Computed values

NbSnS2Se2 [P-6m2] / LDA / lowest ω_opt(Γ) (< 0 if imaginary): 39.86 cm-1
YSc2Ga2N5 [R-3m] / r²SCAN / lowest ω_opt(Γ) (< 0 if imaginary): 80.55 cm-1 / phonon thermal conductivity κ_ph in the plane normal to c at 300 K: 5.819 W/mK
iron diboride [Pmmn], on the lattice of RuB2 / r²SCAN / lowest ω_opt(Γ) (< 0 if imaginary): 170.8 cm-1
Ta2CuRuNi2Ga2 [C222], on the lattice of V2CuRuNi2Ga2 / PET-OMat-S (machine-learned potential) / lowest ω_opt(Γ) (< 0 if imaginary): 18.67 cm-1
B19 TiAu martensite, +1% biaxial strain in the (001) plane / PET-OMat-S (machine-learned potential) / lowest ω_opt(Γ) (< 0 if imaginary): 67.25 cm-1
In2Te5 [C2/m], +2.25% uniaxial strain along [010] / r2SCAN+D3(BJ) / lowest ω_opt(Γ) (< 0 if imaginary): 18.77 cm-1
BaPdCuGa [R3m], +1.5% biaxial strain in the (0001) plane / PBEsol / lowest ω_opt(Γ) (< 0 if imaginary): 46.16 cm-1
In2Ga2Al3Sb7 [R3m] / r²SCAN / lowest ω_opt(Γ) (< 0 if imaginary): 25.40 cm-1 / isotropic average of the lattice thermal conductivity tensor at 300 K: 14.80 W/mK / phonon thermal conductivity κ_ph in the plane normal to c at 300 K: 17.85 W/mK / c-axis lattice thermal conductivity at 300 K: 8.688 W/mK / isotopically pure lattice thermal conductivity κ_pure at 300 K, averaged over x, y and z: 15.06 W/mK
MgCu2Se2 [R-3m] / r²SCAN / lowest ω_opt(Γ) (< 0 if imaginary): 67.81 cm-1
Zn2HgSe2Te [Cm], +0.75% shear strain between [100] and [010] / PET-MAD-S 1.6 (machine-learned potential) / lowest ω_opt(Γ) (< 0 if imaginary): 26.57 cm-1
Cs5F4Cl [C2/m] / HSE06 / lowest ω_opt(Γ) (< 0 if imaginary): 27.78 cm-1
Sb4Se3 [Pnma], at 2 GPa / rVV10 / lowest ω_opt(Γ) (< 0 if imaginary): 20.87 cm-1
Ni4Au [C2/m], on the lattice of Pt4Au / r²SCAN / lowest ω_opt(Γ) (< 0 if imaginary): -56.77 cm-1
zircon-type hafnium(IV) silicate / PBEsol / lowest ω_opt(Γ) (< 0 if imaginary): 135.6 cm-1 / isotropic average of the lattice thermal conductivity tensor at 300 K: 19.81 W/mK / phonon thermal conductivity κ_ph in the plane normal to c at 300 K: 19.33 W/mK / c-axis lattice thermal conductivity at 300 K: 20.76 W/mK / isotopically pure lattice thermal conductivity κ_pure at 300 K, averaged over x, y and z: 19.93 W/mK [experiment: thermal conductivity 11 W/(m K) (polycrystal, 295 K), thermal conductivity 13.3 W/(m K) (polycrystal, 97.6% dense, 303 K, laser flash and hot disk)]
Ca5Se4Te [I4/m] / HSE06 / lowest ω_opt(Γ) (< 0 if imaginary): 77.56 cm-1
BiSbTe5 [Cm], -2% uniaxial strain along [010] / r2SCAN+D3(BJ) / lowest ω_opt(Γ) (< 0 if imaginary): 32.03 cm-1
ZrTi3Si4 [Cm], -2% uniaxial strain along [100] / PBEsol / lowest ω_opt(Γ) (< 0 if imaginary): 151.5 cm-1
La6Cu2SiGeSe14 [P3], -3.6% uniaxial strain along [1-100] / r²SCAN / lowest ω_opt(Γ) (< 0 if imaginary): 39.26 cm-1
W4NbC5 [Amm2] / PET-OMAD-S (machine-learned potential) / lowest ω_opt(Γ) (< 0 if imaginary): 153.3 cm-1
Ni2AuSi [P4/mmm] / HSE06 / lowest ω_opt(Γ) (< 0 if imaginary): -36.39 cm-1
TlBiF6 [R-3m] / PBEsol / lowest ω_opt(Γ) (< 0 if imaginary): -35.52 cm-1 / average high-frequency dielectric constant: 2.981
CdAl4P4S [R3m] / MACE-MPA-0 (machine-learned potential) / lowest ω_opt(Γ) (< 0 if imaginary): 45.90 cm-1
beryllium dicarbide [P42/mnm] / rev-vdW-DF2 / lowest ω_opt(Γ) (< 0 if imaginary): -425.3 cm-1
Sr2CuS3 [Immm] / SevenNet-l3i5 (machine-learned potential) / lowest ω_opt(Γ) (< 0 if imaginary): 67.65 cm-1
Ga4AlP2As3 [R3m], +1.5% biaxial strain in the (0001) plane / r²SCAN / lowest ω_opt(Γ) (< 0 if imaginary): 48.97 cm-1
MoRh [P-6m2] / r²SCAN / lowest ω_opt(Γ) (< 0 if imaginary): 153.8 cm-1 / 300 K lattice-scattering resistivity in the basal plane: 12.56 μΩ-cm / ρ_ph(300 K) along c: 17.27 μΩ-cm / electron-phonon interaction constant lambda: 0.617 / electron MFP at 300 K: 4.928 nm
K2ZnSnSeTe3 [Cm] / PBEsol / lowest ω_opt(Γ) (< 0 if imaginary): 45.09 cm-1
Pb2SnCl6 [R-3m], on the lattice of Pb2SnBr6 / rVV10 (remark: doubtful: a control may not isolate what it is meant to, or may not be quite as described) / lowest ω_opt(Γ) (< 0 if imaginary): 12.60 cm-1
Y6InBiO2 [Fm-3m] / r²SCAN / lowest ω_opt(Γ) (< 0 if imaginary): 64.08 cm-1
AgInI4 [I-4], at 3 GPa / r²SCAN / lowest ω_opt(Γ) (< 0 if imaginary): 37.20 cm-1 / average high-frequency dielectric constant: 4.995 / orientationally averaged refractive index in the long-wavelength limit: 2.235
LuCo4Ga [F-43m] / HSE06 / lowest ω_opt(Γ) (< 0 if imaginary): 110.6 cm-1
Mn2GeSe4 [Cmmm] / PBEsol (remark: not the ground state) / lowest ω_opt(Γ) (< 0 if imaginary): 67.46 cm-1